Simulation summary

compound	space group	case	method	volume [Å³ per atom]	lab value
w-BN	P63mc, no. 186	uniaxial [1-100] strain of -2.4%	BLYP	6	unstrained BN (F-43m): volume = 5.91 Å³/atom (diffraction)
Al2GaTa	I4/mmm, no. 139	-	LDA	15	-
B2F8V	C2/m, no. 12	-	rVV10	12	-
Y2ScInN4	Pmmm	-	r²SCAN	13	-
Cd3Hg5S6Se2	P3m1, no. 156	-	r²SCAN	27	-
Al2BaZn2	P4/mmm, no. 123	-	HSE06	23	-
C6NbTi5	P-3m1, no. 164	uniaxial [0001] strain of +3%	r²SCAN	11	-
BaGa3Mg	I-4m2, no. 119	-	r2SCAN+rVV10	23	-
AcNaPb2S2Se2	Imm2, no. 44	-	r2SCAN+rVV10	28	-
CoMnNi10	C2/m, no. 12	-	HSEsol	11	-
Ag8W	I4/mmm, no. 139	-	r²SCAN	17	-
TaCo2B4	Immm	-	HSE06	8	-
InTi5	P-62m, no. 189	+0.5% (0001) biaxial strain	GGA-PBEsol	17	-
NaLiCdTiO4	I-4	-	CHGNet 0.3.0 (machine-learned potential)	14	-
InZrCu4	F-43m	-	r²SCAN	15	-
scheelite-type BaO4W	-	-	TM	17	-
GeS2	P21, no. 4	-	r²SCAN	25	GeS2 (I-42d): volume = 22.88 Å³/atom (diffraction)
AgSbSn2	P4/mmm, no. 123	-	LDA	23	-
D019 Fe3Sn	P63/mmc	+1.2% biaxial strain in the (0001) plane	GGA-PBEsol	13	unstrained Fe3Sn (P63/mmc): volume = 13.98 Å³/atom (diffraction)
BaPbCdO2Br2	Cm	-	SevenNet-l3i5 (machine-learned potential)	26	-
AgNaTe	Cmme, no. 67	-	GGA-PBEsol	30	-
Na6Po2Te	Immm, no. 71	-	optB88-vdW	34	-
B3Mo	R-3m, no. 166	+0.8% (0001) biaxial strain	HSE06	9	-
Hf3LuPd4	Cm, no. 8	-	HSE06	19	-
C3NbSiW	P3m1, no. 156	-0.8% (10-10) biaxial strain	PET-OMat-S (machine-learned potential)	13	-
Ir2PtSc4	R-3m, no. 166	-	r²SCAN	19	-
CoAl5	P4/mmm	-	EAM (force field)	16	-
CdSSe2Zn2	Cm, no. 8	-	rev-vdW-DF2	24	-
Hf2SSe5Sn	P3m1, no. 156	-	PET-OMAD-S+D3(BJ) (machine-learned potential)	23	-
AlAs2Ga5P4	P3m1, no. 156	-	GFN1-xTB (tight binding)	24	-
I4MgNa2	I4/mmm, no. 139	-	r²SCAN	39	-
Ta	Im-3m	-0.5% biaxial strain in the (111) plane	LDA	17	unstrained Ta (Im-3m): volume = 18.01 Å³/atom (diffraction)